DFT results

- Au3Ge [No. 140], at 9 GPa: PET-OMat-S (machine-learned potential) (remark: doubtful: it relaxed to a cell whose proportions differ from the given one's by over 8%) volume 17.0 Å³/atom
- NbW5Ta6 [No. 71]: MACE-MPA-0 (machine-learned potential) volume 17.3 Å³/atom
- ReMoS4 [No. 187]: LDA volume 16.6 Å³/atom
- Y3Mg2 [No. 123]: PBEsol volume 27.5 Å³/atom
- NiCu2O2 [No. 15], spins parallel: LDA volume 11.1 Å³/atom
- scheelite-type calcium molybdate: SevenNet-0 (machine-learned potential) volume 13.6 Å³/atom; vs measured: volume 12.99 Å³/atom (298 K, diffraction)
- AlAg4Sc5 [No. 123]: r2SCAN volume 19.8 Å³/atom
- Co2Fe2Mn3 [No. 160]: SevenNet-0 (machine-learned potential) volume 10.7 Å³/atom
- Hg2MgSTe2 [No. 8], at 2 GPa: PET-OMAD-S (machine-learned potential) volume 29.3 Å³/atom
- Ni3Co3PdMn [No. 38]: PBEsol volume 11.2 Å³/atom
- NiRu2Hf3 [No. 139], I4/mmm order with 56% unlike pairs: PBEsol volume 16.2 Å³/atom
- SbNiF6 [No. 148], at 6 GPa: SevenNet-l3i5 (machine-learned potential) volume 12.2 Å³/atom
- MnGeO2 [No. 36], +1% biaxial strain in the (010) plane: rev-vdW-DF2 volume 13.7 Å³/atom
- NiCr3 [No. 65]: HSE06 volume 10.9 Å³/atom
- La2Ni4CuSi3 [P-4m2], -1.5% biaxial strain in the (110) plane: PBEsol volume 15.6 Å³/atom
- Ag4Mg2Ba [No. 139]: TM volume 21.7 Å³/atom